Calculated properties

* Be2Ge2Pb (space group No. 129), +1.5% uniaxial strain along [100]: DFT (LDA) volume 16 Å³/atom
* HfN3NbZr (space group No. 156), +3% uniaxial strain along [0001]: DFT-PBE (remark: doubtful) energy relative to the unstrained cell 9.543 meV/atom
* ZrWMo4N6 (space group P3m1), at 8 GPa: MS2 density of states within about 0.4 eV of the Fermi level 0.393 states/eV per atom
* GeRu4Si3 (space group No. 146): r²SCAN+rVV10 (remark: doubtful: it includes the strain energy of another functional's geometry) energy of formation -0.6 eV/atom
* GeO8Si2Ti (space group No. 2), at 12 GPa: DFT-r2SCAN hole mass (harmonic mean over directions) 1.418 m_e
* Hf4Si5Ti4 (space group No. 65), +1.5% biaxial strain in the (001) plane: MACE-MPA-0 (machine-learned potential) (remark: doubtful: it relaxed to a cell whose proportions differ from the given one's by over 8%) volume 18 Å³/atom
* Mg2CdZn3O6 (space group R3): DFT-HSE06 theoretical band gap 2.9 eV
* CsCl-type BiTh: DFT-r2SCAN theoretical band gap 0.0 eV
* Cl3NbO (space group No. 136), at 1.5 GPa: DFT (LDA) mean electron mass 0.94 m_e
* BPt (space group No. 194): MACE-MPA-0 (machine-learned potential) volume 11 Å³/atom; vs measured: volume 9.91 Å³/atom (diffraction)
* GeW (space group No. 187): DFT-PBEsol lowest optical phonon at the zone centre (negative if imaginary) 219.8 cm⁻¹
* Al3NP2 (space group No. 156): DFT (LDA) volume 16 Å³/atom
* GaInN4ScY (space group No. 10): DFT-r2SCAN theoretical smallest direct gap 0.631 eV
* ReO3-type F3Sc: BLYP Poisson's ratio (Hill average) 0.324, longitudinal speed of sound in a polycrystal 7.545 km/s, transverse speed of sound in a polycrystal 3.850 km/s, elastic Debye temperature 499.5 K
* CdSnS2 (space group R3m), -0.75% uniaxial strain along [1-100]: r²SCAN+rVV10 hole mass (harmonic mean over directions) 0.497 m_e, energy relative to the unstrained cell 0.208 meV/atom, uniaxial stress, positive in tension -0.258 GPa
* H2TiZr (space group No. 6), -0.75% biaxial strain in the (001) plane: DFT-PBE longest distance from Zr to its first shell of neighbours 2.046 Å, strain normal to the (001) plane 0.640 %